DFT results

Q: What does PET-OMat-S (machine-learned potential) give for InGaNAs (Pmn21) (remark: without LO-TO splitting)?
A: The maximum zone-center phonon frequency (no LO-TO splitting) is 519 cm^-1.

Q: What does DFT (PBEsol) give for MgCd4ZnTe6 (P3m1) (remark: without LO-TO splitting)?
A: The maximum zone-center phonon frequency (no LO-TO splitting) is 267 cm^-1.

Q: What does DFT (PBEsol) give for Cd2Ta2O7 (Fd-3m) (remark: without LO-TO splitting)?
A: The maximum zone-center phonon frequency (no LO-TO splitting) is 908 cm^-1.

Q: What does r2SCAN+D3(BJ) give for dehydroxylated pyrophyllite (Al2Si4O11) (P-1) (+1.5% uniaxial strain along [010], other dimensions held) (remark: without LO-TO splitting)?
A: The maximum zone-center phonon frequency (no LO-TO splitting) is 1128 cm^-1.

Experiment gives SbBiO4 (C2/c) a highest zone-centre phonon of 783 cm⁻¹ (powder, Raman).
Q: What does SevenNet-l3i5 (machine-learned potential) give for kyawthuite (SbBiO4) (remark: without LO-TO splitting)?
A: The maximum zone-center phonon frequency (no LO-TO splitting) is 633 cm^-1.

Task: estimate the DFT (PBEsol) result for diniobium nitride (R-3m, #166) (8 GPa) (remark: without LO-TO splitting).
Answer: maximum zone-center phonon frequency (no LO-TO splitting) 582 cm^-1

Task: estimate the MACE-MPA-0 (machine-learned potential) result for Li2GaVO4 (I-4, #82) (remark: without LO-TO splitting).
Answer: maximum zone-center phonon frequency (no LO-TO splitting) 680 cm^-1

Task: estimate the DFT (PBEsol) result for CsKIn2Pb2 (P4mm) (+3.38% shear strain between [100] and [001]) (remark: without LO-TO splitting).
Answer: maximum zone-center phonon frequency (no LO-TO splitting) 126 cm^-1

Task: estimate the BEEF-vdW result for B11 TiAg (P4/nmm, #129) (uniaxial strain ε = +1.6% along [110]) (remark: without LO-TO splitting).
Answer: maximum zone-center phonon frequency (no LO-TO splitting) 293 cm^-1

Q: What does HSE06 hybrid DFT give for hcp Ru (P63/mmc) (+1.5% uniaxial strain along [0001]) (remark: without LO-TO splitting)?
A: The maximum zone-center phonon frequency (no LO-TO splitting) is 243 cm^-1.

Task: estimate the DFT (PBEsol) result for ordered InAl0.5Ga0.5Se3 (P1, #1) (2 GPa) (remark: without LO-TO splitting).
Answer: maximum zone-center phonon frequency (no LO-TO splitting) 404 cm^-1

Q: What does MACE-MPA-0 (machine-learned potential) give for PdPtAgGa (I4/mmm) (+2% biaxial strain in the (001) plane, other dimensions held) (remark: without LO-TO splitting)?
A: The maximum zone-center phonon frequency (no LO-TO splitting) is 177 cm^-1.

Q: What does HSE06 hybrid DFT give for MgZrIrRh (F-43m, #216) (lattice fixed to that of MgTiIrRh) (remark: without LO-TO splitting)?
A: The maximum zone-center phonon frequency (no LO-TO splitting) is 361 cm^-1.

Q: What does r2SCAN meta-GGA give for LiVTe2 (P6_3/mmc, #194) (remark: without LO-TO splitting)?
A: The maximum zone-center phonon frequency (no LO-TO splitting) is 332 cm^-1.

Task: estimate the HSE12s result for Co2AlSi2 (P-3m1, #164) (+0.75% biaxial strain parallel to (10-10)) (remark: without LO-TO splitting).
Answer: maximum zone-center phonon frequency (no LO-TO splitting) 428 cm^-1

Task: estimate the r2SCAN meta-GGA result for SrLaPt2P2 (P-3m1, #164) (remark: without LO-TO splitting).
Answer: maximum zone-center phonon frequency (no LO-TO splitting) 287 cm^-1